Formula, Space group, System, Method, Remark, Volume [Å³ per atom], observed
ordered Sn0.3Si0.7, I-4m2, -0.75% strain applied along the [001] axis, PET-OMAD-S (machine-learned potential), -, 24, -
ilmenite-type manganese metagermanate, R-3, -2.4% strain applied along the [0001] axis, SevenNet-l3i5 (machine-learned potential), -, 11, unstrained MnGeO3 (Pbca): volume 12.20 Å³/atom (diffraction)
GeBi2Se2Te2, I-4m2, -, r2SCAN meta-GGA, -, 31, -
ordered Al0.75In0.25N, Pm-3m, -, r2SCAN meta-GGA, -, 10, -
barium silver arsenide (BaAgAs), P63/mmc, "(10-10) biaxial strain, ε = -1.5%", DFT (PBEsol), -, 26, unstrained BaAgAs (P63/mmc): volume 27.32 Å³/atom (diffraction)
gallium aluminum nitride (Ga2AlN3), R3, -, DFT (PBE), -, 11, -
ruthenium cobalt nickel silicide (Ru2CoNiSi8), P2/m, -, DFT (PBE), -, 14, -
PbZnSSe, R3m, -, DFT (PBE), -, 30, -
silver nickel manganese oxide (Ag6Ni6MnO14), R-3, -, PBE+U, -, 11, -
strontium iron oxide (SrFe2O3), Cmmm, -, CHGNet 0.3.0 (machine-learned potential), doubtful: it relaxed to a cell whose proportions differ from the given one's by over 8%, 15, -
potassium scandium cadmium fluoride (KScCd2F8), Cm, -0.75% strain applied along the [010] axis, DFT (PBE), -, 20, -
CoSb3 (cobalt triantimonide), Im-3, -, DFT (PBE), -, 24, volume 23.05 Å³/atom (diffraction)
rubidium sodium sulfide (RbNa5S6), Amm2, "(010) biaxial strain, ε = +1.5%", PET-OMat-S+D3(BJ) (machine-learned potential), -, 24, -
1T-iridium ditelluride, -, -, rev-vdW-DF2, -, 26, "IrTe2 (C2): volume 23.77 Å³/atom (100 K, diffraction)"
K2GeBr6, P4/mnc, -, PET-MAD-S 1.6 (machine-learned potential), -, 31, -
rocksalt lead(II) sulfide, -, -, AM05, -, 26, volume 26.15 Å³/atom (diffraction)
calcium tin arsenide (Ca4SnAs), I4mm, -, r2SCAN meta-GGA, -, 30, -
ferroelectric lithium niobate, -, -, WC, -, 11, volume 10.62 Å³/atom (diffraction)
Cu3PSb, P-6m2, at a pressure of 15 GPa, PET-OMat-S (machine-learned potential), -, 17, -
LiScF4 (lithium scandium tetrafluoride), R-3m, at a pressure of 5 GPa, PET-OMat-S (machine-learned potential), -, 11, -
strontium palladium mercury oxide (Sr2PdHgO4), P4/mmm, -, DFT (PBEsol), -, 18, -
Na3AsS4 (sodium thioarsenate), I-43m, -, DFT (PBEsol), -, 21, -
molybdenum zirconium nitride (MoZr4N5), Immm, -, r2SCAN meta-GGA, -, 12, -
Fe2CoMn2 intermetallic, I4mm, -, DFT (PBEsol), -, 11, -
Pb2Cs2Br3Cl3, R-3m, "(0001) biaxial strain, ε = +2%", DFT (PBEsol), -, 38, -
lead zirconium titanium oxide (Pb3ZrTi2O9), Cmmm, at a pressure of 2.5 GPa, r2SCAN meta-GGA, -, 13, -
beta-zinc metaphosphate, -, -1% strain applied along the [010] axis, PET-OMat-S (machine-learned potential), -, 14, "unstrained ZnP2O6 (Cc): volume 13.17 Å³/atom (293 K, diffraction)"
VMn2Tl intermetallic, Fm-3m, -, DFT (PBEsol), doubtful, 15, -
ordered Mg0.75Zn0.25O, Cmmm, -, MACE-MPA-0 (machine-learned potential), -, 10, -
rocksalt potassium chloride, -, -, PET-OMAD-S (machine-learned potential), -, 30, volume 30.94 Å³/atom (diffraction)
B20 ruthenium monosilicide, -, "(001) biaxial strain, ε = +3.6%", DFT-LDA, -, 13, -
scandium aluminum arsenide (Sc2AlAs3), P-6m2, -, PET-OMat-S (machine-learned potential), -, 20, -